Calculated properties

optPBE-vdW predicts that Sc₄O (Cmce, No. 64) (strained +1.2% in shear between [001] and [010]) has a density of states N(E) averaged over approximately EF ± 0.2 eV of 1.684 states/eV per atom.

r2SCAN meta-GGA predicts that MgNi2 (Pnma) has a density of states N(E) averaged over approximately EF ± 0.4 eV of 0.914 states/eV per atom, a Hill-averaged shear modulus GH of 58.46 GPa, a Young's modulus E in the Hill approximation of 152.3 GPa, a Voigt-Reuss-Hill Poisson ratio ν_VRH of 0.302, a polycrystalline longitudinal sound velocity of 5.695 km s⁻¹ and a polycrystalline shear wave velocity of 3.032 km s⁻¹.

DFT (PBEsol) gives Y₂Si₂O₇ (P2₁/m, No. 11) ((010) plane strained biaxially by +0.5%) a calculated minimum direct band gap of 5.264 eV.

HSE06+D3(BJ) gives Te₂AsPCl₂ (Cm, No. 8) a bulk modulus B of 26 GPa.

BLYP predicts that Sc2FeZn4Ge2 (I4/mmm) (no spin) has a calculated E_gap of 0.00 eV.

DFT (PBEsol) predicts that GeSi₁₃ (Cm, No. 8) (+0.8% uniaxial strain parallel to [010]) has a cell volume per atom of 20.4 Å3/atom.

DD-RSH-CAM predicts that AsF₃ (Ama2, No. 40) has a calculated minimum direct band gap of 10.07 eV and a median ħω of optical transitions of 14.44 eV.

r2SCAN meta-GGA gives Rb₂MoOCl₅ (I4mm, No. 107) ((110) plane strained biaxially by -1%) a highest spin magnetic moment among all atomic sites of 0.878 μ_B, a strain energy of 0.530 meV per atom and an average in-plane stress (tensile positive) of -0.240 GPa.

TPSSh predicts that ordered Ba₀.₅Sr₀.₂₅Ca₀.₂₅Te (P2/m, No. 10) has a calculated E_gap of 2.15 eV.

r2SCAN meta-GGA gives MgV₂O₅ (Cmcm, No. 63) a unit-cell parameter a of 3.668 Å, a unit-cell parameter b of 10.01 Å, a lattice constant c of 10.99 Å, a mass per unit volume of 3.393 g cm⁻³, an average nearest-neighbor distance ⟨dNN⟩ of 1.804 Å and a shortest Mg–neighbor distance in the first coordination shell of 2.023 Å. When it is measured, a = 3.692 Å (X-ray diffraction, on the paper's own axes).

MGGAC predicts that LaFe₂Sn (P6₃/mmc, No. 194) (keeping the LaFe₂Ge lattice) has a density of states N(E) averaged over approximately EF ± 0.2 eV of 0.866 states/eV per atom, an electron spin polarization in an energy window around EF of -35.13 % and a highest spin magnetic moment among all atomic sites of 2.221 μ_B.

DFT (PBEsol) predicts that Mn₂Ge (P6₃/mmc, No. 194) ((0001) plane strained biaxially by +2.25%) has a unit-cell parameter a of 4.204 Å, a lattice constant c of 4.954 Å, a mass per unit volume of 7.994 g cm⁻³, an average nearest-neighbor distance ⟨dNN⟩ of 2.444 Å, a shortest Mn–neighbor distance in the first coordination shell of 2.427 Å and a longest Mn–neighbour distance in the first coordination sphere of 2.725 Å.